Simulation summary

Formula; Symmetry; System; Method; Remark; Result; lab value
defect stannite ZnGa2Se4; I-42m; -; PET-OMat-S+D3(BJ) (machine-learned potential); -; formation energy -0.62 eV/atom; -
MgAlIn2; I-4m2; -3% biaxial strain in the (001) plane; r2SCAN meta-GGA; -; strain normal to the (001) plane 4.936 %; -
Nb2PdSi2; Immm; -; DFT (PBEsol); -; formation energy -0.74 eV/atom; -
Si; P21/m; 8 GPa; r2SCAN meta-GGA; -; volume 19.2 Å³/atom; Si (Fd-3m) at ambient pressure: volume 20.02 Å³/atom (diffraction)
CaIn2PbI6; R3; -; HSE06 hybrid DFT; -; formation energy -1.01 eV/atom; -
Cd4Hg2S4TeSe; P1; biaxially strained by +4.5% in the (001) plane, cell otherwise fixed; PBEsol0; -; calculated smallest direct gap 1.473 eV; -
Pd2B; Pnnm; -; HSEsol; -; volume 12.2 Å³/atom; volume 12.47 Å³/atom (diffraction)
SrGa2; P6/mmm; using the LaGa2 cell parameters; vdW-DF2; -; "density of states within about 0.2 eV of the Fermi level 0.560 states/eV per atom; mean Fermi velocity 4.331 10⁵ m/s"; -
Ti2Mn2Ru; R-3m; -; r2SCAN meta-GGA; doubtful; formation energy -0.22 eV/atom; -
PtAg3; Pm-3m; -; DFT-LDA; -; "density of states within about 0.2 eV of the Fermi level 0.344 states/eV per atom; mean Fermi velocity 8.394 10⁵ m/s"; -
TaMnIr2; P4/mmm; -; DFT (PBEsol); -; volume 14.1 Å³/atom; -
Fr2K2OBr2; I4/mmm; -; DD-r2SCANH; -; calculated band gap 3.78 eV; -
ZnCN2; I-42d; -1% uniaxial strain along [110]; DD-r2SCANH; -; calculated smallest direct gap 6.536 eV; -
PtAgCu; P3m1; -; r2SCAN meta-GGA; -; formation energy -0.05 eV/atom; -
CdAl4As4S; R3m; -; r2SCAN meta-GGA; -; mean electron effective mass 0.34 m_e; -
TiNbMoZn; P4mm; uniaxial strain ∥ [001]: -2%; HSE06 hybrid DFT; -; calculated band gap 0.00 eV; -